First-principles data

* K₂SnSe₃ in #2: RS-DDH calculated band gap Eg 3.26 eV
* MoRu₃Al₂ in #123, lattice parameters set to MoRu₃Si₂ values: PET-OMAD-S (machine-learned potential) (remark: without LO-TO splitting) highest Γ-point phonon frequency 367 cm^-1
* MgHfCuZn in #216: N12-SX electronic density of states near the Fermi level (within about 0.2 eV) 0.303 states/eV per atom, Fermi velocity averaged over the Fermi surface 8.410 10⁵ m/s
* PbGe₂F₆ in #12: LDA hole effective mass mh* harmonically averaged over directions 1.308 m₀
* AlBAs₂ in #115, (001)-plane biaxial strain: +1%, cell clamped out of plane: r2SCAN ⟨dNN⟩ 2.239 Å, minimum first-shell distance around B 2.180 Å, longest B–X distance (X = first-shell neighbor) 2.180 Å
* Pb₅C₄Ge in #119, (001)-plane biaxial strain: +1%, cell clamped out of plane: r2SCAN ⟨dNN⟩ 2.375 Å, minimum first-shell distance around C 2.331 Å, longest C–X distance (X = first-shell neighbor) 2.356 Å
* BaSrZn2O2S2 in P3m1: r2SCAN lowest optical-branch frequency at the BZ center (negative for an imaginary mode) 55.42 cm^-1, ε∞ (isotropic average) 4.498, direction-averaged n(0) 2.121, extraordinary minus ordinary refractive index -0.189
* MgY3C in Pm-3m: HSE06 (remark: doubtful: it includes the strain energy of another functional's geometry) E_f -0.31 eV/atom
* PtSnSeS₂ in #12, -0.75% biaxial strain parallel to (010): rVV10 V/N 25.0 Å³ per atom
* HgTe in #216, at 2 GPa: PBEsol calculated band gap Eg 0.00 eV [observed: HgTe (F-43m) at ambient pressure: band gap 0 eV (a semimetal, at an unstated temperature)]
* GaAlBP3 in P3m1, -0.75% biaxial strain in the (0001) plane: PBEsol V/N 17.1 Å³ per atom
* Sr₂MgAlIn₂ in #8: MACE-MPA-0 (machine-learned potential) V/N 29.0 Å³ per atom
* LaBiO₂Se in #11, +1.5% [001] uniaxial strain: MACE-MPA-0 (machine-learned potential) V/N 21.6 Å³ per atom
* NbAsP in P4/nmm: PET-OMat-S (machine-learned potential) (remark: without LO-TO splitting) highest Γ-point phonon frequency 353 cm^-1
* MgAuCu₂ in #119: LDA electronic density of states near the Fermi level (within about 0.2 eV) 0.302 states/eV per atom, Fermi velocity averaged over the Fermi surface 10.79 10⁵ m/s
* AgMnInS₃ in #1, +2% biaxial strain parallel to (001): GW (G0W0 from r2SCAN) calculated band gap Eg 1.49 eV
* LaZrB₄ in #191: LDA V/N 11.4 Å³ per atom
* Ba3NiO4 in R-3c, -1.2% uniaxial strain along [11-20]: r2SCAN+rVV10 net spin moment 0.25 Bohr magnetons per atom
* SrCu₂Ga₃ in #191, lattice parameters set to SrPd₂Ga₃ values: r2SCAN+rVV10 electronic density of states near the Fermi level (within about 0.2 eV) 0.285 states/eV per atom
* Ti₆Si₂P in #189: LDA (remark: doubtful: it includes the strain energy of another functional's geometry) E_f -0.92 eV/atom
* Ga₃AlN₃As in #156, [1-100], [11-20] shear strain component = +1.2%: PET-OMat-S (machine-learned potential) total energy per atom referenced to zero strain 0.352 meV/atom, shear stress σs 0.673 GPa
* Ta₂Sn in #194: LDA electronic density of states near the Fermi level (within about 0.2 eV) 0.799 states/eV per atom
* K₃Na₆AsP₂ in #71: PBEsol (remark: doubtful) ε∞ (isotropic average) 7.426, direction-averaged n(0) 2.725
* β-MnB, -1% biaxial strain parallel to (100): r2SCAN V/N 8.2 Å³ per atom [observed: unstrained MnB (Pnma): volume 8.59 Å³/atom (300 K, diffraction)]
* TaV2Mn in Immm: r2SCAN calculated band gap Eg 0.00 eV
* In3GaTe2SeS in Cm: PET-OMat-S+D3(BJ) (machine-learned potential) V/N 30.8 Å³ per atom
* MgCd3S4 in R3m, -3% biaxial strain in the (10-10) plane: PBEsol (remark: without LO-TO splitting) highest Γ-point phonon frequency 373 cm^-1
* Ca₂AuAg in #123: LDA V/N 22.1 Å³ per atom
* Ag₂Al₂STeSe₂ in #5, -1% biaxial strain parallel to (001): B1WC calculated band gap Eg 2.26 eV
* Zr₄SeS in #12: optB88-vdW (remark: doubtful: it includes the strain energy of another functional's geometry) ΔH_mix relative to Zr₂S (P63/mmc) and Zr₂Se (P63/mmc) 11.63 meV/atom
* Mg2ZnC3N6 in C2/m: PBEsol (remark: doubtful: it relaxed to a cell whose proportions differ from the given one's by over 8%) ε∞ (isotropic average) 3.858, lattice thermal conductivity (κxx + κyy + κzz)/3 at room temperature 6.827 W/m-K, κl,avg (300 K, no isotope scattering) 6.867 W/m-K, direction-averaged n(0) 1.964
* TaIn₃ in #139: optB88-vdW V/N 21.5 Å³ per atom